Calculated properties

| crystal | symmetry | system | lab value | theory | remark | result |
|---|---|---|---|---|---|---|
| IrPdNi2Si2 | P4mm | - | - | PBEsol+DMFT | - | largest long-lived d-shell local moment in the paramagnetic state 0.032 Bohr magnetons; largest instantaneous d-electron local moment 0.958 Bohr magnetons; quasiparticle mass enhancement 1.132 |
| InAl3N3As | P3m1 | - | - | DFT-r2SCAN | without LO-TO splitting | highest phonon wavenumber at q = 0 (without LO–TO splitting) 719 1/cm |
| PdAl5 | I4/mcm | - | - | DFT-r2SCAN | - | 300 K lattice-scattering resistivity in the basal plane 25.62 μΩ·cm; c-axis resistivity due to electron-phonon scattering at 300 K 9.697 μΩ·cm; electron-phonon coupling strength λ 0.295; electron mean free path (EMFP) at 300 K 12.89 nm |
| Mn5SbTe2 | I4/mmm | - | - | r2SCAN+rVV10 | doubtful: it relaxed to a cell whose proportions differ from the given one's by over 8%; without LO-TO splitting | highest phonon wavenumber at q = 0 (without LO–TO splitting) 223 1/cm |
| VMo2N3 | R32 | - | - | DFT-HSE06 | - | electronic DOS in a window of about ±0.4 eV centered on the Fermi energy 0.407 states/eV per atom |
| CoFBr | P21/m | on the lattice of CoFCl | - | r2SCAN+rVV10 | - | frequency of the lowest Γ-point optical mode (negative values denote imaginary frequencies) 81.08 1/cm |
| MoV2C2 | R-3m | constrained to the TiV2C2 lattice | - | TPSS | - | calculated band-gap energy 0.0 eV |
| Ga2AlP2As | P-3m1 | 4.5 GPa | - | MACE-MPA-0 (machine-learned potential) | without LO-TO splitting | highest phonon wavenumber at q = 0 (without LO–TO splitting) 259 1/cm |
| Ge2Bi2STe4 | R3m | - | - | DFT-r2SCAN | - | directional harmonic mean hole mass ⟨1/m_h*⟩⁻¹ 0.848 m0 |
| chalcopyrite CdSnAs2 | I-42d | +1% uniaxial strain along [110] | - | PET-OMAD-S+D3(BJ) (machine-learned potential) | without LO-TO splitting | highest phonon wavenumber at q = 0 (without LO–TO splitting) 232 1/cm |
| Ta2NbWS6 | R3 | - | - | TM | - | volume per atom 17 A^3/atom |
| ordered Mg0.2Hg0.4Zn0.4S | Imm2 | - | - | DFT-HSE06 | - | a-axis lattice constant 3.993 Å; lattice constant b 3.997 Å; unit-cell parameter c 28.55 Å; crystallographic density D_x 5.223 g/cm³; average nearest-neighbor distance ⟨d_NN⟩ 2.439 Å |
| Ir3Pd3Ge2Si | Amm2 | - | - | LAK | doubtful: it includes the strain energy of another functional's geometry | formation energy from the elements -0.3 eV atom⁻¹ |
| Ga2AlN3 | P-3m1 | - | Ga2AlN3 (alloy, P63mc): band gap = 4.09 eV (film, photoluminescence peak) | HSE03 | - | calculated band-gap energy 2.7 eV |
| Sr2AsCl | R-3m | +3% biaxial strain in the (0001) plane, other dimensions held | - | DFT-PBEsol | - | frequency of the lowest Γ-point optical mode (negative values denote imaginary frequencies) 61.99 1/cm |
| Ba2IrNiO6 | Fm-3m | +3% (001) biaxial strain, out-of-plane dimension fixed | - | PET-OMat-S (machine-learned potential) | without LO-TO splitting | highest phonon wavenumber at q = 0 (without LO–TO splitting) 658 1/cm |
| delta-Sb2Te | - | (10-10) in-plane biaxial strain of +1.5% | - | vdW-DF-cx | - | volume per atom 32 A^3/atom |
| Cu2InAlS4 | I-42m | - | - | DFT-PBEsol | doubtful | lattice thermal conductivity in the c direction at 300 K 8.632 W/m-K |
| InN | F-43m | -4.5% biaxial strain in the (110) plane, other dimensions held | - | GFN1-xTB (tight binding) | - | frequency of the lowest Γ-point optical mode (negative values denote imaginary frequencies) 470.7 1/cm |
| PbHg2ZnS4 | Pmm2 | - | - | DFT-r2SCAN | - | m_e* 0.26 m0 |
| AgAl4Si | I4_1/amd | - | - | DFT-r2SCAN | - | crystallographic density D_x 3.694 g/cm³; average nearest-neighbor distance ⟨d_NN⟩ 2.608 Å; a-axis lattice constant 6.040 Å; unit-cell parameter c 12.02 Å; ⟨d_NN⟩ (Ag site, 8-fold coordination) 2.615 Å |
| SrPt2Cd3 | P6/mmm | - | - | DFT-PBEsol | - | volume per atom 21 A^3/atom |
| PbSi5C6 | Pmm2 | - | - | DFT-PBEsol | doubtful | static k value 12 |
| MgLa2SiO6 | I4/m | (001) in-plane biaxial strain of +1.2% | - | DFT-PBEsol | without LO-TO splitting | highest phonon wavenumber at q = 0 (without LO–TO splitting) 749 1/cm |